Within r²SCAN, Ba2Bi2O5 (P21/c) is found to have a lattice constant a of 7.415 Å, a b lattice parameter of 7.542 Å, a cell length c of 6.169 Å, a D_calc of 7.568 g/cm3, a nearest-neighbor distance averaged over all atoms of 2.212 Å and a β angle of the conventional unit cell of 100.7 deg. Measurements on it find a = 7.341, b = 7.579, c = 6.072 Å (synchrotron X-ray and neutron powder diffraction, on the paper's own axes).
Within r²SCAN, Au2Co2TeO6 (C2/m) (+3% biaxial strain in the (010) plane) is found to have a lattice constant a of 5.509 Å, a b lattice parameter of 9.088 Å, a cell length c of 6.526 Å, a D_calc of 7.700 g/cm3, a nearest-neighbor distance averaged over all atoms of 1.999 Å and a distance from tellurium to the closest atom in its first coordination shell of 1.921 Å.
Cr2TiTa2C5 (R3m) was studied in GGA-PBEsol, where its lattice constant a equals 3.062 Å, its cell length c equals 36.07 Å, its D_calc equals 9.764 g/cm3 and its nearest-neighbor distance averaged over all atoms equals 2.116 Å.
Within r²SCAN, TiCu3Al (Cmcm) is found to have a lattice constant a of 4.187 Å, a b lattice parameter of 14.72 Å, a cell length c of 4.213 Å, a D_calc of 6.792 g/cm3 and a nearest-neighbor distance averaged over all atoms of 2.526 Å.
Within r²SCAN, Au2CdGeS4 (Pmn21) (ε_biax = -1.6% in the (100) plane) is found to have a lattice constant a of 7.971 Å, a b lattice parameter of 7.085 Å, a cell length c of 6.482 Å, a D_calc of 6.416 g/cm3, a nearest-neighbor distance averaged over all atoms of 2.295 Å and a distance from cadmium to the closest atom in its first coordination shell of 2.541 Å.
TiPtS2Se2 (P-3m1) (ε_biax = -2.25% in the (11-20) plane) was studied in r2SCAN+rVV10, where its lattice constant a equals 3.521 Å, its cell length c equals 11.06 Å, its D_calc equals 6.399 g/cm3, its nearest-neighbor distance averaged over all atoms equals 2.453 Å, its distance from platinum to the closest atom in its first coordination shell equals 2.473 Å and its longest center-to-vertex distance in the Pt coordination polyhedron equals 2.482 Å.
Within r²SCAN, ordered Mg0.4Zn0.6S0.8Te0.2 (R3m) is found to have a lattice constant a of 3.972 Å, a cell length c of 49.49 Å, a D_calc of 3.687 g/cm3 and a nearest-neighbor distance averaged over all atoms of 2.394 Å.
CoPdO3 (R-3) was studied in r²SCAN, where its lattice constant a equals 4.968 Å, its cell length c equals 13.86 Å, its D_calc equals 7.176 g/cm3 and its nearest-neighbor distance averaged over all atoms equals 1.926 Å.
Within GGA-PBEsol, Pd3Co (P63/mmc) (ε_biax = -0.75% in the (0001) plane) is found to have a lattice constant a of 5.342 Å, a cell length c of 4.408 Å, a D_calc of 11.53 g/cm3, a nearest-neighbor distance averaged over all atoms of 2.639 Å, a distance from palladium to the closest atom in its first coordination shell of 2.628 Å and a longest center-to-vertex distance in the Pd coordination polyhedron of 2.714 Å.
NbWMoSe6 (Cm) (at 1 GPa) was studied in r2SCAN+D3(BJ), where its lattice constant a equals 12.71 Å, its b lattice parameter equals 3.352 Å, its cell length c equals 9.986 Å, its D_calc equals 7.662 g/cm3, its nearest-neighbor distance averaged over all atoms equals 2.530 Å and its distance from molybdenum to the closest atom in its first coordination shell equals 2.525 Å.
Within r2SCAN+D3(BJ), C4H9NO4Se (Pc) is found to have a lattice constant a of 7.121 Å, a b lattice parameter of 4.848 Å, a cell length c of 12.03 Å, a D_calc of 1.935 g/cm3, a nearest-neighbor distance averaged over all atoms of 1.153 Å and a β angle of the conventional unit cell of 117.7 deg.
Within r²SCAN, Cr3Mo3Si2 (R-3) (at 5 GPa) is found to have a lattice constant a of 6.620 Å, a cell length c of 16.14 Å, a D_calc of 8.134 g/cm3, a nearest-neighbor distance averaged over all atoms of 2.349 Å, a distance from chromium to the closest atom in its first coordination shell of 2.208 Å and a longest center-to-vertex distance in the Cr coordination polyhedron of 2.356 Å.
Within HSE06+D3, LuHI2 (P63/mmc) (+0.8% strain applied along the [11-20] axis) is found to have a lattice constant a of 3.915 Å, a nearest-neighbor distance averaged over all atoms of 2.658 Å, a distance from iodine to the closest atom in its first coordination shell of 3.067 Å and a longest center-to-vertex distance in the I coordination polyhedron of 3.076 Å.
Pb4SnS3Se2 (I4/mmm) (at 1 GPa) was studied in r²SCAN, where its lattice constant a equals 4.244 Å, its cell length c equals 29.95 Å, its D_calc equals 7.397 g/cm3, its nearest-neighbor distance averaged over all atoms equals 2.948 Å, its distance from lead to the closest atom in its first coordination shell equals 2.926 Å and its longest center-to-vertex distance in the Pb coordination polyhedron equals 3.091 Å.
Within r²SCAN, zinc-blende Sn0.5Ge0.5 is found to have a lattice constant a of 6.128 Å, a D_calc of 5.523 g/cm3 and a nearest-neighbor distance averaged over all atoms of 2.653 Å.
ordered AgSn0.5Si0.5Te2 (Fmm2) was studied in GGA-PBEsol, where its lattice constant a equals 8.511 Å, its b lattice parameter equals 10.05 Å, its cell length c equals 11.50 Å, its D_calc equals 5.889 g/cm3 and its nearest-neighbor distance averaged over all atoms equals 2.641 Å.